Calculations on Zr3Zn (space group Pm-3m) with GGA-PBEsol yield an average volume per atom of 19.7 Å³ per atom.
With PET-OMAD-S (machine-learned potential), we obtain for wurtzite CdTe (at 4 gigapascals) an average volume per atom of 31.6 Å³ per atom. In the lab, CdTe (F-43m) at ambient pressure shows a volume of 34.01 Å³/atom (diffraction).
With DFT-LDA, we obtain for KInS2 (space group R-3m) an average volume per atom of 22.5 Å³ per atom. Measurements on KInS2 (C2/c) find a volume of 27.91 Å³/atom (diffraction).
With GGA-PBEsol, we obtain for LaRh₂NiB (space group P4/mmm) an average volume per atom of 14.5 Å³ per atom.
With r²SCAN+rVV10, we obtain for Hf2Mo (space group I4/mmm) an average volume per atom of 19.6 Å³ per atom.
Calculations on CsRbSnBrCl₃I₂ (space group C2) with SevenNet-0 (machine-learned potential) yield an average volume per atom of 39.8 Å³ per atom.
Calculations on LaTeF (space group P6̄m2) with PET-OMAD-S (machine-learned potential) yield an average volume per atom of 23.6 Å³ per atom.
With r2SCAN meta-GGA, we obtain for Ga₂Al₃As₅ (space group I4̄m2) an average volume per atom of 22.8 Å³ per atom.